{"formula": "TaW₄Mo₃", "sg": "Cmmm", "case": "ε_[010] = -1%, uniaxial", "xc": "GGA-PBEsol", "volume [Å³ per atom]": 15.7}
{"formula": "C15 ZrZn2", "sg": "Fd-3m", "xc": "GGA-PBE", "volume [Å³ per atom]": 16.8, "observed": "volume 16.86 Å³/atom (diffraction)"}
{"formula": "ScAlO₃", "sg": "R3c", "case": "ε_[11̄00] = +1%, uniaxial", "xc": "rigid-ion Morse (force field)", "volume [Å³ per atom]": 10.1, "observed": "unstrained ScAlO3 (Pnma): volume 9.30 Å³/atom (293 K, diffraction)"}
{"formula": "MnP-type NiSi", "xc": "PW91", "volume [Å³ per atom]": 12.3, "observed": "volume 12.15 Å³/atom (diffraction)"}
{"formula": "Ta₅MoC₆", "sg": "C2/m", "case": "at 20 gigapascals", "xc": "r2SCAN meta-GGA", "volume [Å³ per atom]": 10.4}
{"formula": "Sc2GeSnO7", "sg": "Cm", "xc": "r2SCAN meta-GGA", "volume [Å³ per atom]": 13.4}
{"formula": "MgScPtSi", "sg": "P6₃mc", "case": "ε_[11̄00] = -4.5%, uniaxial", "xc": "GGA-PBEsol", "volume [Å³ per atom]": 17.1}
{"formula": "Y2Mn2N3Cl3", "sg": "P-6m2", "xc": "PET-OMat-S (machine-learned potential)", "volume [Å³ per atom]": 18.1}